First-principles data

1. V2Ru (I4/mmm): r²SCAN average volume per atom 13.2 A^3/atom
2. cubic TaLiF6 (Fm-3m, No. 225): PET-MAD-S 1.6 (machine-learned potential) (remark: without LO-TO splitting) maximum zone-center phonon frequency (no LO-TO splitting) 705 cm-1
3. cinnabar (HgS) (P3221), +1.6% biaxial strain in the (11-20) plane: HSE06+D3(BJ) (remark: without LO-TO splitting) maximum zone-center phonon frequency (no LO-TO splitting) 353 cm-1; vs lab value: unstrained HgS (P3121): highest zone-centre phonon 342 cm⁻¹ (Raman and infrared spectroscopy)
4. rhombohedral ordered CdSe0.5Te0.5 (R-3m, No. 166): PBEsol (remark: without LO-TO splitting) maximum zone-center phonon frequency (no LO-TO splitting) 148 cm-1
5. HfRuI6 (P-31m), +1.5% biaxial strain in the (0001) plane, other dimensions held: rVV10 calculated band gap 1.04 eV
6. trigonal ordered Sc0.5In0.25Al0.25N (P3m1, No. 156), pressure: 4 GPa: r²SCAN (remark: doubtful: the cell's symmetry or starting geometry may have kept it from a lower structure; without LO-TO splitting) maximum zone-center phonon frequency (no LO-TO splitting) 761 cm-1
7. B19 CdAu (Pmma, No. 51): PBEsol+D3(BJ) average volume per atom 17.5 A^3/atom; vs lab value: volume 18.27 Å³/atom (diffraction)
8. PtGaF6 (C2/m): r2SCAN+rVV10 (remark: without LO-TO splitting) maximum zone-center phonon frequency (no LO-TO splitting) 574 cm-1